DFT results

With r2SCAN, we obtain for a K_{Ba} center in NiBa2O4 [I4/mmm] (10% K) a cell parameter a of 3.948 angstrom, a lattice parameter c of 13.01 angstrom, a mean dopant–neighbour distance over the 9 closest atoms of 2.795 angstrom and a relative variation of the volume per atom of -0.116 %.
With SG4, we obtain for a Hg_{Zn} center (site 2 of 6) in Zn6CdS7 [R3m] (1 in 18) a substitution energy E_sub of 1.31 eV.
Calculations on the (11-20) surface of Ba8Sr6Ir [R-3] (11.4 Å film) with mBEEF yield a DOS near E_F (about ±0.2 eV) of 1.210 states/eV per atom.
With SCAN, we obtain for a Ge_{Sn} center in a sheet of PtSnO4 (25% Ge) an electron affinity of 5.15 eV.
Calculations on a Se_{Te} center (next to 3 Ag and 3 Sb) in Ag4GeSb3Te8 [R-3m] (6.25% Se) with HSE06 yield a DOS near E_F (about ±0.4 eV) of 0.219 states/eV per atom.
With HSE06, we obtain for a V_{Se}^{×} center (site 1 of 2) in ZnCdSeTe [I2_12_12_1] (32-atom cell, from the pure elements) a defect formation energy of 3.28 eV.
With PET-OMat-S (machine-learned potential), we obtain for Cd2Sn4Te5S [Cmmm] a compression modulus of 33 GPa.
With rVV10, we obtain for Pt2SnVSe8 [C2/m] (remark: doubtful: differences from other cells or methods may come from unequal k-meshes, smearings or other settings) a near-E_F spin polarization of 45.82 %.
Calculations on Ac2O2BrCl [P4mm] with r2SCAN yield a cell volume per atom of 22.6 A^3/atom.
Calculations on the (101) surface of Be2SrP2 [I4/mmm] (10.5 Å film) with r2SCAN yield a valence band maximum below the vacuum level of 5.00 eV.
Calculations on YBiO4 [P2/c] with r2SCAN+SOC (remark: doubtful: this method may have relaxed the cell to another structure than the given one) yield a calculated largest gap near E_F of 2.928 eV and a calculated energy of the lowest unoccupied state relative to the highest occupied state of 1.320 eV.
With r2SCAN, we obtain for a Ru_{Zr} center in B1 zirconium mononitride (3.7% Ru) a DOS near E_F (about ±0.4 eV) of 0.331 states/eV per atom.
With r2SCAN+D3(BJ), we obtain for a V_{Se}^{×} center (next to 3 Ta) in WTaS2Se2 [P3m1] (24-atom cell, from the pure elements) a defect formation energy of 2.39 eV.
Calculations on CuCs3F6 [P-1] with r2SCAN yield a cell parameter a of 6.512 angstrom, a lattice constant b of 6.537 angstrom and a lattice parameter c of 6.636 angstrom.
With HSE06, we obtain for Pb5SSe3Te [Cm] a cell volume per atom of 29.8 A^3/atom.
With HSE06, we obtain for a Sn_{Sb} center (next to 2 Se and 4 Te) in Ge2Sb2SeTe4 [Cm] (1 in 8) (remark: doubtful) a calculated largest gap near E_F of 0.307 eV and a calculated energy of the lowest unoccupied state relative to the highest occupied state of 0.000 eV. Experiment gives Ge2Sb2SeTe4 (alloy, R-3m) a band gap of 0.59 eV (film, FTIR reflectance and ellipsometry).